- monoclinic Cu₂HgSiSeS₂Te (Cm, monoclinic): r²SCAN (remark: without LO-TO splitting) maximum zone-center phonon frequency (no LO-TO splitting) 463 cm^-1
- monoclinic TiPtSSe₃ (Pm, monoclinic), (100) biaxial strain, ε = +0.75%: rVV10 (remark: without LO-TO splitting) maximum zone-center phonon frequency (no LO-TO splitting) 393 cm^-1
- cubic NiCuAl₂ (Fm-3m, cubic): PET-OMat-S (machine-learned potential) (remark: without LO-TO splitting) maximum zone-center phonon frequency (no LO-TO splitting) 303 cm^-1
- tetragonal ordered SrS₀.₂Se₀.₈ (I4/mmm, tetragonal), under 1 GPa: r²SCAN (remark: without LO-TO splitting) maximum zone-center phonon frequency (no LO-TO splitting) 239 cm^-1
- ZrNI (P4/nmm): MACE-MPA-0+D3(BJ) (machine-learned potential) (remark: without LO-TO splitting) maximum zone-center phonon frequency (no LO-TO splitting) 660 cm^-1
- CaPdGa6 (P4/mmm), on the lattice of CaPdAl6: r²SCAN (remark: without LO-TO splitting) maximum zone-center phonon frequency (no LO-TO splitting) 220 cm^-1
- Ir3In2Al (P4/mmm), +3.6% biaxial strain in the (001) plane, other dimensions held: GGA-PBEsol (remark: without LO-TO splitting) maximum zone-center phonon frequency (no LO-TO splitting) 319 cm^-1
- monoclinic ordered In₁.₅Al₀.₅S₃ (Cm, monoclinic): HSE06+D3 (remark: without LO-TO splitting) maximum zone-center phonon frequency (no LO-TO splitting) 553 cm^-1
- tetragonal K₂GaH₅ (P4/mmm, tetragonal): PET-MAD-S 1.6+D3(BJ) (machine-learned potential) (remark: without LO-TO splitting) maximum zone-center phonon frequency (no LO-TO splitting) 1404 cm^-1
- cubic V₂CrFe (Fm-3m, cubic): SevenNet-0 (machine-learned potential) (remark: without LO-TO splitting) maximum zone-center phonon frequency (no LO-TO splitting) 184 cm^-1
- Ba2AgAs (Fm-3m): BEEF-vdW (remark: without LO-TO splitting) maximum zone-center phonon frequency (no LO-TO splitting) 90 cm^-1
- CaPdF6 (Fm-3m), +2% biaxial strain in the (111) plane: GGA-PBEsol (remark: without LO-TO splitting) maximum zone-center phonon frequency (no LO-TO splitting) 616 cm^-1
- monoclinic PbZn₅S₄Te₂ (Cm, monoclinic): r²SCAN (remark: without LO-TO splitting) maximum zone-center phonon frequency (no LO-TO splitting) 325 cm^-1
- NaIn3P2Te2 (P-4m2): GAM (remark: without LO-TO splitting) maximum zone-center phonon frequency (no LO-TO splitting) 289 cm^-1
- orthorhombic TaGe₂ (tantalum digermanide) (Fddd, orthorhombic): GGA-PBEsol (remark: without LO-TO splitting) maximum zone-center phonon frequency (no LO-TO splitting) 268 cm^-1
- CdS (R3m), +1.5% biaxial strain in the (0001) plane: MACE-MPA-0 (machine-learned potential) (remark: without LO-TO splitting) maximum zone-center phonon frequency (no LO-TO splitting) 268 cm^-1; vs observed: CdS (F-43m): highest zone-centre phonon 246 cm⁻¹ (film, 4.1 nm, 100 K, in situ resonant Raman)
- InP2O4Br (P4/mmm): r²SCAN (remark: without LO-TO splitting) maximum zone-center phonon frequency (no LO-TO splitting) 606 cm^-1
- SiP (R-3m): r2SCAN+D3(BJ) (remark: without LO-TO splitting) maximum zone-center phonon frequency (no LO-TO splitting) 563 cm^-1; vs observed: SiP (Cmc21): highest zone-centre phonon 554 cm⁻¹ (polarised Raman)
- TiV3C2N2 (I4/mmm): GGA-PBEsol (remark: without LO-TO splitting) maximum zone-center phonon frequency (no LO-TO splitting) 662 cm^-1
- cubic KAg₃TiSe₄ (P-43m, cubic): GGA-PBEsol (remark: without LO-TO splitting) maximum zone-center phonon frequency (no LO-TO splitting) 322 cm^-1
- PtSi (P4/nmm): HSE (remark: without LO-TO splitting) maximum zone-center phonon frequency (no LO-TO splitting) 405 cm^-1
- rhombohedral YZnPO (R-3m, rhombohedral), [1-100]–[11-20] shear strain: +2.25%: r²SCAN (remark: without LO-TO splitting) maximum zone-center phonon frequency (no LO-TO splitting) 468 cm^-1
- monoclinic PbCd₃Te₄ (Cm, monoclinic): r²SCAN (remark: without LO-TO splitting) maximum zone-center phonon frequency (no LO-TO splitting) 154 cm^-1
- rhombohedral V₂GaC (R-3m, rhombohedral): GGA-PBEsol (remark: without LO-TO splitting) maximum zone-center phonon frequency (no LO-TO splitting) 732 cm^-1
- monoclinic ZrS₃ (zirconium trisulphide) (P2₁/m, monoclinic), [100] axis strained uniaxially by +0.75%: MACE-MPA-0+D3(BJ) (machine-learned potential) (remark: without LO-TO splitting) maximum zone-center phonon frequency (no LO-TO splitting) 492 cm^-1; vs observed: unstrained ZrS3 (ZrSe3 type, P21/m): highest zone-centre phonon 530 cm⁻¹ (Ag mode, S-S pair stretch, Raman)
- tetragonal TiRh₂In (P4/mmm, tetragonal): HSE (remark: without LO-TO splitting) maximum zone-center phonon frequency (no LO-TO splitting) 280 cm^-1
- cubic Cs₂LiAlCl₆ (Fm-3m, cubic), under 0.5 GPa: GGA-PBEsol (remark: without LO-TO splitting) maximum zone-center phonon frequency (no LO-TO splitting) 342 cm^-1
- SiO2 (C2), -2.4% biaxial strain in the (010) plane: Tersoff (force field) (remark: without LO-TO splitting) maximum zone-center phonon frequency (no LO-TO splitting) 1268 cm^-1; vs observed: unstrained SiO2 (P42/mnm): highest zone-centre phonon 966.2 cm⁻¹ (Raman)
- V6C5 (C2/m), on the lattice of Nb6C5: PET-OMAD-S (machine-learned potential) (remark: without LO-TO splitting) maximum zone-center phonon frequency (no LO-TO splitting) 737 cm^-1
- orthorhombic Pb₃CdSn₂Te₆ (Amm2, orthorhombic): MACE-MPA-0 (machine-learned potential) (remark: without LO-TO splitting) maximum zone-center phonon frequency (no LO-TO splitting) 105 cm^-1
- orthorhombic YTeI (Pmmn, orthorhombic): HSE06+D3 (remark: without LO-TO splitting) maximum zone-center phonon frequency (no LO-TO splitting) 186 cm^-1
- tetragonal Sc₂ZnAl (P4/mmm, tetragonal): r²SCAN (remark: without LO-TO splitting) maximum zone-center phonon frequency (no LO-TO splitting) 281 cm^-1